{"formula": "BC4N", "sg": "P3m1", "xc": "r2SCANh", "atomic volume [Å^3/atom]": 5.7}
{"formula": "bismuth(III) oxide", "sg": "R-3m", "xc": "PBE", "calculated density [g/cm3]": 7.61, "E_hull (compound itself excluded from the hull) [meV atom⁻¹]": 224, "cohesive energy per atom [eV/atom]": 3.85, "measured": "Bi2O3 (P21/c): cohesive energy 3.61 eV per atom (heats of formation); Bi2O3 (α, P21/c): density 9.2 g/cm³ (directly measured density)"}
{"formula": "RbGe₃NbO₉", "sg": "P-6c2", "xc": "r2SCAN", "net spin moment [μ_B/atom]": 0.00}
{"formula": "LuBO3", "sg": "Pnma", "xc": "PBE", "ΔE_f [eV/atom]": -3.04}
{"formula": "Cu(OH)F", "sg": "P21/c", "xc": "r2SCAN+rVV10", "calculated density [g/cm3]": 4.29, "E_hull (compound itself excluded from the hull) [meV atom⁻¹]": -13, "cohesive energy per atom [eV/atom]": 3.88}
{"formula": "Mo₂Ni₃P (molybdenum nickel phosphide)", "sg": "P6₃/mmc", "xc": "r2SCAN", "ΔE_f [eV/atom]": -0.32}
{"formula": "KCaMoF₅ (potassium calcium molybdenum fluoride)", "sg": "Pmmm", "xc": "HSE06", "maximum local moment m_max [μ_B]": 2.01, "μ_0M_s [T]": 0.00, "energy gain of the FM state over the most stable alternative spin configuration [meV per magnetic atom]": -88}
{"formula": "K₂Au₂SnS₄ (potassium gold tin sulfide)", "sg": "P-1", "xc": "r2SCAN+rVV10", "calculated density [g/cm3]": 5.02, "E_hull (compound itself excluded from the hull) [meV atom⁻¹]": -14, "cohesive energy per atom [eV/atom]": 3.59, "measured": "density 4.941 g/cm³ (triclinic, X-ray density from lattice parameters)"}
{"formula": "La₆RuSi₃ (lanthanum ruthenium silicide)", "sg": "Immm", "xc": "r2SCAN", "ΔE_f [eV/atom]": -0.57}
{"formula": "ScAgSn", "sg": "P-62m", "xc": "r2SCAN", "calculated density [g/cm3]": 7.05, "E_hull (compound itself excluded from the hull) [meV atom⁻¹]": 8, "cohesive energy per atom [eV/atom]": 3.88, "density of states at the Fermi energy [per eV per atom]": 0.18}
{"formula": "Cs₂AuSbCl₆", "sg": "I4/mmm", "xc": "r2SCAN", "net spin moment [μ_B/atom]": 0.00}
{"formula": "Li₅AuAs₂ (lithium gold arsenide)", "sg": "Pmma", "xc": "HSE06", "computed E_g [eV]": 0.17}
{"formula": "La3Au4Si4", "sg": "Immm", "xc": "r2SCAN", "net spin moment [μ_B/atom]": 0.00}
{"formula": "Ca₆WMoO₁₂ (calcium tungsten molybdenum oxide)", "sg": "R-3", "xc": "G0W0@r2SCAN, before the exciton", "computed E_g (G0W0, no excitonic correction) [eV]": 4.74}
{"formula": "Ba₉Ni intermetallic", "sg": "P1", "xc": "PBEsol", "ΔE_f [eV/atom]": 0.03}
{"formula": "BaAu₂Ge₂ (barium gold germanide)", "sg": "I4/mmm", "xc": "r2SCAN", "ΔE_f [eV/atom]": -0.49}
{"formula": "BeAlP₂ (beryllium aluminum phosphide)", "sg": "I-42d", "xc": "r2SCAN", "calculated density [g/cm3]": 2.29, "E_hull (compound itself excluded from the hull) [meV atom⁻¹]": 241, "cohesive energy per atom [eV/atom]": 3.85, "density of states at the Fermi energy [per eV per atom]": 0.43}
{"formula": "LaNiAm2O6", "sg": "P2/m", "xc": "r2SCAN", "maximum local moment m_max [μ_B]": 5.07, "μ_0M_s [T]": 0.95, "absolute spin polarisation at the Fermi level [%]": 100, "energy gain of the FM state over the most stable alternative spin configuration [meV per magnetic atom]": 25}
{"formula": "SnTa₂MoS₆ (tin tantalum molybdenum sulfide)", "sg": "P6₃22", "xc": "r2SCAN+rVV10", "reaction energy for loss of solid sulfur [eV per S atom]": 1.30, "first-step mass loss due to S release [%]": 2.1}
{"formula": "Li3MgCo4O8", "sg": "P-1", "xc": "r2SCAN+U", "calculated density [g/cm3]": 4.92}
{"formula": "Na₂CuBe₃P₃ (sodium copper beryllium phosphide)", "sg": "R3m", "xc": "r2SCAN+rVV10", "calculated density [g/cm3]": 2.69, "cohesive energy per atom [eV/atom]": 3.62}
{"formula": "lutetium oxychloride", "sg": "P4/nmm", "case": "spin polarisation off", "xc": "HSE06+D3", "atomic volume [Å^3/atom]": 15.6}
{"formula": "Ag₂SnTe₃ (silver tin telluride)", "sg": "Cc", "xc": "r2SCAN+rVV10", "atomic volume [Å^3/atom]": 32.8}
{"formula": "Li2CuO2", "sg": "Immm", "xc": "r2SCAN", "net spin moment [μ_B/atom]": 0.00, "measured": "saturation moment per atom 0.198 μB (single crystal, in a saturating field, 1.45 K, pulsed-field magnetization to 60 T)"}